First-principles data

Al1 F4 Li1 (space group P2₁/c, #14) by r²SCAN -> computed electronic band gap 8.8 eV
Ba1 F4 Mo2 O5 (space group P2₁, #4) by r2SCAN+rVV10 -> ΔE_f -2.8 eV per atom
wurtzite ZnTe (space group P63mc) by r2SCAN+rVV10 -> average volume per atom 28 A^3/atom [observed: volume = 27.59 Å³/atom (diffraction)]
Nb1 Po2 (space group C2/m, #12) by r2SCAN+rVV10 -> bulk modulus B_0 40 GPa
Li3Mn3O8 (space group Pmna) by r²SCAN -> net magnetization 0.6 μB/atom
Ge16 Hf15 Nb1 (space group Cm, #8) by r²SCAN -> shear modulus G 72 GPa, Young modulus 184 GPa
N3 Ta1 Ti1 (space group Cmcm, #63) by PBEsol -> crystal density 8.74 g cm⁻³, energy relative to competing phases 84 meV atom⁻¹, density of states at the Fermi level 0.10 per eV per atom
YNiAl (space group Pnma) by PBEsol -> bulk modulus B_0 101 GPa
Ni5Be6 (space group Immm), (112) surface, no spin by r²SCAN -> surface formation energy 2.5 J m-2
Cs2 F14 Mg4 Si1 (space group C2/m, #12) by r²SCAN -> surface energy weighted by Wulff facet area fractions 0.25 J m-2, largest {hkl} Wulff area fraction 58 %, ECS flatness 2.02, elongation of the Wulff shape 2.03, ECS sphericity 0.71, ΔE_f (5 nm particle) -3.593 eV per atom
La (space group Pm3̄n, #223) by r2SCAN+rVV10 -> average volume per atom 35 A^3/atom [observed: La (Fm-3m): volume = 37.03 Å³/atom (diffraction)]
Co5Al4Si6 (space group R-3m) by r²SCAN -> computed electronic band gap 0.0 eV
Cs1 Hf2 O9 Y3 (space group R3̄m, #166) by a learned potential, on slabs that it relaxed and DFT didn't -> mean surface energy γ of the equilibrium morphology (slabs relaxed by ML force field, not by DFT) 0.78 J m-2, surface area share of the dominant form in the equilibrium morphology (slabs relaxed by ML potential, not DFT) 51 %, equilibrium morphology flatness from MLFF-optimised slabs without DFT re-optimisation 2.29, equilibrium morphology elongation (slabs optimised with an ML potential, not with DFT) 1, sphericity Ψ of the Wulff construction from slabs optimized with a machine-learned interatomic potential and not with DFT 0.79
B4 Be2 La3 (space group P3̄m1, #164) by r2SCAN+rVV10 -> bulk modulus B_0 95 GPa
Zn6Ti13O32 (space group R3) by HSE06 -> energy relative to competing phases 30 meV atom⁻¹
GeS (space group P42/n) by r2SCAN+rVV10 -> average volume per atom 22 A^3/atom [observed: GeS (Pnma): volume = 20.54 Å³/atom (diffraction)]
As1 La1 S1 (space group P2₁/m, #11) by r2SCAN+rVV10 -> bulk modulus B_0 75 GPa
Ge5TeSe4 (space group C2/m) by r²SCAN -> shear modulus G 44 GPa, Young modulus 103 GPa
As1 V1 (space group P6₃/mmc, #194) by r2SCAN+rVV10 -> net magnetization 0.0 μB/atom
Co3 Ga1 Lu2 (space group P6₃/mmc, #194), (101̄2) surface by RPBE -> E_ads(N) from RPBE -1.14 eV
NaLaTa2O7 (space group P4122), (101) surface by r²SCAN -> surface formation energy 1.5 J m-2
Hf9 Os8 Pd8 Ti3 (space group C2/m, #12) by r²SCAN -> net magnetization 0.0 μB/atom
Mg2Ta2Mo3Si2N10 (space group C2/m) by r²SCAN -> crystal density 7.64 g cm⁻³, energy relative to competing phases 99 meV atom⁻¹, cohesive energy 5.96 eV per atom, density of states at the Fermi level 0.13 per eV per atom
Cs1 O4 Sr1 Ta1 (space group Pnma, #62) by r²SCAN -> shear modulus G 21 GPa, Young modulus 56 GPa